Computed values

In the lab, C20H8N2S4 (P21) at ambient pressure shows a volume of 12.16 Å³/atom (298 K, diffraction).
Task: estimate the rVV10 result for C20H8N2S4 [P21] (at 3 GPa).
Answer: atomic volume 10.4 A^3/atom

Q: What does DFT (r2SCAN) give for Ti4CoCu [P4/mmm]?
A: The atomic volume is 14.8 A^3/atom.

In experiments on unstrained AuCl3 (P21/c), the volume is 26.81 Å³/atom (diffraction).
Task: estimate the rev-vdW-DF2 result for AuCl3 [P21/c] (-0.5% biaxial strain in the (001) plane).
Answer: atomic volume 25.8 A^3/atom

Task: estimate the DFT (r2SCAN) result for Au5Zn [P-62m] (-0.5% uniaxial strain along [0001]).
Answer: atomic volume 17.0 A^3/atom

Q: What does r2SCAN+D3(BJ) give for TiSn3SSe7 [P3m1] (at 1 GPa)?
A: The atomic volume is 24.1 A^3/atom.

Task: estimate the OFR2 result for BaPb2P2O8 [R3m].
Answer: atomic volume 13.9 A^3/atom

Task: estimate the DFT (PBEsol) result for Fe2Mn3Pt [P-3m1] (-2.4% biaxial strain in the (0001) plane).
Answer: atomic volume 11.7 A^3/atom

Q: What does DFT (r2SCAN) give for ordered Hg0.2Zn0.8S0.6Se0.4 [Imm2] (+2.4% biaxial strain in the (100) plane)?
A: The atomic volume is 22.7 A^3/atom.

Task: estimate the SOGGA11 result for Y2WMoSi2C [Cm] (-1% uniaxial strain along [001]).
Answer: atomic volume 17.9 A^3/atom

Task: estimate the HSE06+D3 result for TaNb2Se6H3 [Cc].
Answer: atomic volume 16.7 A^3/atom

Experiment gives KScS2 (R-3m) a volume of 22.76 Å³/atom (292 K, diffraction).
Q: What does DFT (PBEsol) give for KScS2 [P63/mmc]?
A: The atomic volume is 22.3 A^3/atom.

Task: estimate the DFT (PBEsol) result for ordered Sn0.375Ge0.3125Si0.3125 [P3m1] (+1% biaxial strain in the (0001) plane).
Answer: atomic volume 26.4 A^3/atom

Task: estimate the DFT (PBEsol) result for Cu3Bi [I4/mmm].
Answer: atomic volume 15.4 A^3/atom

Task: estimate the DFT (r2SCAN) result for Ba2CuPd3Zn4 [C222].
Answer: atomic volume 20.9 A^3/atom

Experiment gives unstrained Sr2CuF6 (Cmce) a volume of 14.88 Å³/atom (diffraction).
Q: What does DFT (PBEsol) give for Sr2CuF6 [Cmce] (-0.5% uniaxial strain along [100])?
A: The atomic volume is 14.8 A^3/atom.

Task: estimate the DFT (r2SCAN) result for Ti4AgAl5 [P4/mmm] (+2.4% uniaxial strain along [001]).
Answer: atomic volume 16.2 A^3/atom

Task: estimate the DFT (PBEsol) result for CuAlSiTe4 [I-4] (-1% biaxial strain in the (001) plane).
Answer: atomic volume 28.4 A^3/atom

Q: What does DFT (PBEsol) give for Cd3Ge5Se2Te6 [Cm]?
A: The atomic volume is 25.3 A^3/atom.

As measured, KAgC2N2 (P-31c) has a volume of 23.02 Å³/atom (diffraction).
Task: estimate the DFT (PBEsol) result for KAgC2N2 [R-3m].
Answer: atomic volume 23.5 A^3/atom

Task: estimate the hybrid DFT (HSE06) result for In3AlSb4 [Pc].
Answer: atomic volume 33.5 A^3/atom

Q: What does PET-OMat-S+D3(BJ) (machine-learned potential) give for Ge2H6O2S [Cmcm]?
A: The atomic volume is 13.8 A^3/atom.

Task: estimate the DFT (PBEsol) result for Ti2Nb4Ni9 [C2/m].
Answer: atomic volume 12.9 A^3/atom

Task: estimate the HSEsol result for La3Pt2AuIn3 [P-62m].
Answer: atomic volume 23.6 A^3/atom

When unstrained C20H16Br2 (P-1) is measured, the volume is 10.60 Å³/atom (133 K, diffraction).
Q: What does r2SCAN+rVV10 give for C20H16Br2 [P-1] (+1.5% biaxial strain in the (001) plane)?
A: The atomic volume is 10.4 A^3/atom.

Task: estimate the DFT (PBEsol) result for Sr2ZrIrO6 [C2/m].
Answer: atomic volume 12.9 A^3/atom

Q: What does DFT (r2SCAN) give for ordered TaMo0.5W0.5PtAl5 [Fmm2] (at 5 GPa)?
A: The atomic volume is 14.8 A^3/atom.

Task: estimate the DFT (PBEsol) result for cesium cyanide [Cc] (at 0.5 GPa).
Answer: atomic volume 29.4 A^3/atom

Task: estimate the DFT (PBEsol) result for FeSb2O6 [P-31m] (P-31m order with 67% unlike pairs).
Answer: atomic volume 11.7 A^3/atom

Task: estimate the DFT (r2SCAN) result for ZrNi2Ge3 [I4/mmm].
Answer: atomic volume 15.3 A^3/atom

Q: What does DFT (r2SCAN) give for NbGaF3 [Pm-3m]?
A: The atomic volume is 15.2 A^3/atom.

Q: What does DFT (PBEsol) give for HfTi2N2 [Immm]?
A: The atomic volume is 12.1 A^3/atom.

Q: What does DFT (r2SCAN) give for CaZrN2 [Imma]?
A: The atomic volume is 13.1 A^3/atom.